Cs₂PdS₂ (space group Immm, no. 71) by CAM-B3LYP -> calculated lowest direct bandgap 5.819 eV
La₂Sn₂O₅Se₂ (space group I4/mmm, no. 139) by B3PW91 -> calculated lowest direct bandgap 1.065 eV, median photon energy hν for optical transitions 6.806 eV
SrMg₅Se₆ (space group C2/m, no. 12) by HSE12 -> calculated lowest direct bandgap 3.510 eV
Rb₂ZnSnTe₄ (space group I4̄2m, no. 121), under uniaxial strain of -0.5% in the [001] direction by DFT-PBEsol -> calculated lowest direct bandgap 0.973 eV
CS₁₄ (space group R3̄m, no. 166), at 3 gigapascals by r2SCAN0 -> calculated lowest direct bandgap 4.202 eV
SrSnSe2 (space group Pmc21) by vdW-DF -> calculated lowest direct bandgap 0.625 eV
C₆H₆N₂OS₂ (space group P2₁, no. 4), at 2 gigapascals by HSE06+D3(BJ) -> calculated lowest direct bandgap 2.604 eV
C₄₈H₂₆N₂₀ (space group P1̄, no. 2), at 3 gigapascals by HISS (remark: doubtful: the gap is so narrow that the bands may be crossed or inverted) -> calculated lowest direct bandgap 0.228 eV
rutile stannic oxide (space group P4₂/mnm, no. 136), [110]–[001] shear strain: +2.25% by DFT-r2SCAN (remark: doubtful: two programs disagree under PBEsol) -> calculated lowest direct bandgap 1.727 eV [experiment: unstrained SnO2 (P42/mnm): band gap 3.6 eV (300 K, optical)]
CdTiN₂ (space group Pna2₁, no. 33) by SG4 -> calculated lowest direct bandgap 2.402 eV
K₂InBiCl₆ (space group R3, no. 146) by DFT (LDA) -> calculated lowest direct bandgap 2.436 eV
Cd₂SeO (space group P4̄m2, no. 115) by DFT-r2SCAN -> calculated lowest direct bandgap 0.484 eV
C₁₀H₉BrClNO₂ (space group P2₁, no. 4) by rVV10 -> calculated lowest direct bandgap 3.727 eV
HfTiS₃Se (space group Pm, no. 6), ε_biax = +1.5% in the (100) plane by HSE12 -> calculated lowest direct bandgap 1.377 eV
C3H12InN (space group R3m) by HSE06+D3(BJ) -> calculated lowest direct bandgap 5.921 eV
CuGaTeS (space group Cc, no. 9) by B3PW91 -> calculated lowest direct bandgap 1.916 eV
ZnSiCl₆ (space group R3̄, no. 148), lattice fixed to that of CdSiCl₆ by evGW0@r2SCAN -> calculated lowest direct bandgap 4.572 eV
C₂MgN₂Se₂ (space group P2₁/c, no. 14), at 1.5 gigapascals by HSE12s -> calculated lowest direct bandgap 4.083 eV
Cs2TiI3Cl3 (space group Fmm2) by GW (G0W0@HSE06) -> calculated lowest direct bandgap 3.290 eV
CSe2 (space group P42/mnm) by DD-RSH-CAM -> calculated lowest direct bandgap 4.673 eV
KAg₂PCl₆ (space group R3, no. 146), ε_biax = +3% in the (0001) plane by vdW-DF2 -> calculated lowest direct bandgap 2.305 eV
KIrTe2 (space group R-3m) by evGW@r2SCAN -> calculated lowest direct bandgap 1.824 eV
ScY₂Ga₂N₅ (space group Imm2, no. 44) by DFT-HSE06 -> calculated lowest direct bandgap 2.604 eV
IrTe₆Br₃ (space group R3̄c, no. 167), under uniaxial strain of +1.5% in the [0001] direction by DFT (LDA) -> calculated lowest direct bandgap 1.080 eV
NaSrHgBi (space group F4̄3m, no. 216), ε_biax = -1.5% in the (001) plane by DFT-HSE06 -> calculated lowest direct bandgap 0.602 eV, strain energy per atom 2.976 meV/atom, average in-plane normal stress (+ tensile, − compressive) -0.954 GPa
LaPS (space group Pnma, no. 62) by DFT-r2SCAN -> calculated lowest direct bandgap 0.859 eV
Cd5SSeTe3 (space group Cm), +4.5% biaxial strain in the (001) plane, other dimensions held by DFT-r2SCAN -> calculated lowest direct bandgap 0.699 eV
aluminium titanate (space group Pnnm, no. 58), at 20 gigapascals by MS2 -> calculated lowest direct bandgap 4.289 eV
PbMg₇S₆Se₂ (space group P3m1, no. 156) by DFT-HSE06 -> calculated lowest direct bandgap 2.588 eV, harmonic average of the effective mass of holes over crystal directions 4.077 m_e
Bi₂AlS₄I (space group C2/m, no. 12), ε_biax = +2% in the (001) plane by DFT-r2SCAN -> calculated lowest direct bandgap 1.855 eV
SrSn₃Ti₄O₁₂ (space group Amm2, no. 38), at 4 gigapascals by DFT-HSE06 -> calculated lowest direct bandgap 2.090 eV
α-tungsten hexachloride, at 3 gigapascals by DD-RSH-CAM -> calculated lowest direct bandgap 2.894 eV